Computed values

matlockite-type SrFBr (#129), +3.6% shear, axes [001] and [110] by DFT-PBEsol (remark: without LO-TO splitting) => ω_max(Γ) 289 cm^-1
LiSbO2 (P4mm) by rev-vdW-DF2 (remark: without LO-TO splitting) => ω_max(Γ) 525 cm^-1
HfO2 (#12) by SevenNet-l3i5 (machine-learned potential) => V/N 14.7 Å³/atom [measured: HfO2 (P21/c): volume = 11.53 Å³/atom (diffraction)]
Co2PtNi (#123) by DFT-PBEsol => polycrystalline longitudinal sound velocity 5.540 km s⁻¹, transverse acoustic velocity v_T in polycrystalline form 3.048 km s⁻¹, elastic Debye temperature θ_D 445.5 K
WTe2, sheet by DFT-PBEsol => CBM depth below vacuum 3.54 eV
BaCdSb2 (#139) by DFT-PBE => ΔH_f -0.61 eV atom⁻¹
In4Ga4SSe7 (#6), +1.2% uniaxial strain parallel to [010] by HSE06@PBE => computed smallest valence-to-conduction band gap at the same k-point 1.111 eV
Al3P2As (Imm2) by DFT-PBE (remark: doubtful) => electron band mass 0.33 mₑ
Ni2GeSi (#11), +0.8% (100) biaxial strain by MACE-MPA-0 (machine-learned potential) => strain energy per atom 0.851 meV per atom, average in-plane normal stress (+ tensile, − compressive) 1.319 GPa
In4P2AsSb (#111) by PBE+D3(BJ) (remark: without LO-TO splitting) => ω_max(Γ) 293 cm^-1
In2PSb (#160), at a pressure of 4 GPa by PET-OMat-S (machine-learned potential) => V/N 29.0 Å³/atom
rammelsbergite (NiAs2) (#58), +1.6% (001) biaxial strain by DFT-r2SCAN => a-axis length 4.824 Å, b lattice parameter 5.862 Å, c lattice constant 3.503 Å, density 6.991 g cm⁻³, average nearest-neighbor distance ⟨d_NN⟩ 2.376 Å, min. As–1NN distance 2.376 Å [measured: NiAs2 (Pnnm): a = 4.758, b = 5.795, c = 3.545 Å (diffraction, on the paper's own axes); unstrained NiAs2 (rammelsbergite, Pnnm): density = 7.091 g/cm³ (X-ray density)]
GaAs by DFT-PBEsol => bulk modulus B 69 GPa [measured: bulk modulus = 75 GPa (cubic)]
WTiO4 (#65) by DFT-PBE (remark: without LO-TO splitting) => ω_max(Γ) 661 cm^-1
CoP4 (Immm) by DFT-PBEsol => wavenumber of the lowest-lying optical phonon at the Brillouin zone centre (negative if imaginary) -91.41 cm^-1
MgZnSn2O6 (#146) by RPBE+D3 => direction-averaged hole mass m_h (harmonic mean) 2.062 mₑ